{"compound": "orthorhombic ordered AuGe0.5Si0.5S2", "space_group": "Fmm2", "system": "in the unit cell of Ag2GeSiS4", "method": "DFT-HSE06", "calculated smallest direct gap [eV]": 1.917}
{"compound": "CsK3H4", "space_group": "I4/mmm", "method": "DFT-r2SCAN", "calculated smallest direct gap [eV]": 2.945}
{"compound": "orthorhombic barium silicide", "space_group": "Pnma", "system": "uniaxially strained by +0.5% along [001]", "method": "DD-r2SCANH", "calculated smallest direct gap [eV]": 1.572, "expt.": "BaSi2 (Pnma): smallest direct gap = 1.39 eV (film, 500 nm, 295 K, direct absorption edge from photocurrent spectrum)"}
{"compound": "AgCu2PS4", "space_group": "Pmn21", "system": "+0.8% uniaxial strain along [010]", "method": "evGW@r2SCAN", "calculated smallest direct gap [eV]": 2.287}
{"compound": "Li2ScGaS4", "space_group": "I-4", "method": "DFT-HSE06", "calculated smallest direct gap [eV]": 4.083}
{"compound": "In3GaSe3S", "space_group": "R3m", "system": "at 2 GPa", "method": "HSE06+D3(BJ)", "calculated smallest direct gap [eV]": 1.310}
{"compound": "tetragonal oxygen difluoride", "space_group": "I41/amd", "method": "evGW0@r2SCAN", "calculated smallest direct gap [eV]": 10.43}
{"compound": "monoclinic Sc3AsS2Se4", "space_group": "Cm", "system": "uniaxially strained by +2.25% along [010]", "method": "DFT-r2SCAN", "calculated smallest direct gap [eV]": 1.243}
{"compound": "monoclinic ordered Mo0.75W0.25O3", "space_group": "Cm", "system": "P = 6 GPa", "method": "optB86b-vdW", "calculated smallest direct gap [eV]": 1.151}
{"compound": "rhombohedral potassium lanthanum thallium iodide K2LaTlI6", "space_group": "R3", "system": "in the unit cell of K2YTlI6", "method": "HISS", "calculated smallest direct gap [eV]": 4.242}
{"compound": "Ca2SnSe2S", "space_group": "Imm2", "method": "DFT-HSE06", "calculated smallest direct gap [eV]": 1.815}
{"compound": "trigonal Lu2S2Te", "space_group": "P-3m1", "system": "in the unit cell of La2S2Te", "method": "r2SCANh", "calculated smallest direct gap [eV]": 3.071}
{"compound": "trigonal magnesium calcium fluoride MgCa2F6", "space_group": "P-31m", "system": "uniaxial ε_[0001] = +3%, ε_⊥ = 0", "method": "DFT-HSE06", "calculated smallest direct gap [eV]": 8.982}
{"compound": "orthorhombic ordered In0.5Al0.5Sb", "space_group": "Pmm2", "method": "DFT (LDA)", "calculated smallest direct gap [eV]": 0.557}
{"compound": "trigonal TiAs2O6F2", "space_group": "P-3", "method": "HSE06+D3(BJ)", "calculated smallest direct gap [eV]": 5.195}
{"compound": "orthorhombic Cu2CdSiS2Se2", "space_group": "Fmm2", "method": "DFT-HSE06", "calculated smallest direct gap [eV]": 1.885}
{"compound": "orthorhombic IrSbTe", "space_group": "Pca21", "method": "r2SCAN0", "calculated smallest direct gap [eV]": 2.139}
{"compound": "zinc-blende CdS", "space_group": "F-43m", "system": "+1.5% uniaxial strain along [111], other dimensions held", "method": "DFT-HSE06", "calculated smallest direct gap [eV]": 2.066, "expt.": "unstrained CdS (zincblende, F-43m): band gap = 2.4 eV (300 K, direct)"}
{"compound": "Ga3AlSbAs3", "space_group": "Pmm2", "method": "revM06", "calculated smallest direct gap [eV]": 2.417}
{"compound": "monoclinic Ca2InSbO6", "space_group": "C2/m", "system": "+0.8% equibiaxial strain in (100)", "method": "DFT-HSE06", "calculated smallest direct gap [eV]": 3.924, "expt.": "unstrained Ca2InSbO6 (P21/c): band gap = 4.5 eV (powder, diffuse reflectance)"}
{"compound": "Mg2Cd2STe3", "space_group": "Cm", "system": "at 1.5 GPa", "method": "r2SCAN+D3(BJ)-ATM", "calculated smallest direct gap [eV]": 1.827}
{"compound": "orthorhombic diphosphorus pentaselenide", "space_group": "Fdd2", "system": "in the unit cell of As2Se5", "method": "optB88-vdW", "calculated smallest direct gap [eV]": 2.014}
{"compound": "trigonal sodium scandium cadmium chloride NaScCdCl6", "space_group": "P3", "method": "r2SCAN+SOC", "calculated smallest direct gap [eV]": 3.019}
{"compound": "cadmoselite (cadmium(II) selenide)", "system": "+1% equibiaxial strain in (10-10)", "method": "LMBJ", "calculated smallest direct gap [eV]": 1.918, "expt.": "unstrained CdSe (P63mc): band gap = 1.7 eV (bulk)"}
{"compound": "rhombohedral Ca3Sb2S4Te2", "space_group": "R-3m", "method": "rVV10", "calculated smallest direct gap [eV]": 1.000}
{"compound": "Ga5AlAs6", "space_group": "C222", "method": "WC", "calculated smallest direct gap [eV]": 0.647}
{"compound": "KTaO3", "space_group": "Pm-3m", "method": "DFT-HSE06", "calculated smallest direct gap [eV]": 4.173, "expt.": "smallest direct gap = 4.35 eV (single crystal, spectroscopic ellipsometry)"}
{"compound": "RbC2O2", "space_group": "C2/m", "method": "DFT-HSE06", "calculated smallest direct gap [eV]": 4.356}
{"compound": "trigonal beryllium zinc selenide BeZnSe2", "space_group": "P3m1", "system": "uniaxially strained by -4.5% along [0001]", "method": "TASK", "calculated smallest direct gap [eV]": 3.937}
{"compound": "CsKZrF6", "space_group": "P312", "system": "-4.5% biaxial strain in the (10-10) plane, other dimensions held", "method": "HSEsol", "calculated smallest direct gap [eV]": 9.064}
{"compound": "trigonal ordered Mg0.75Hg0.25Se0.5Te0.5", "space_group": "P3m1", "system": "in the unit cell of Cd3HgSe2Te2", "method": "DFT-PBEsol", "calculated smallest direct gap [eV]": 0.528}
{"compound": "monoclinic In3PS3", "space_group": "Cm", "method": "TASK", "calculated smallest direct gap [eV]": 1.839}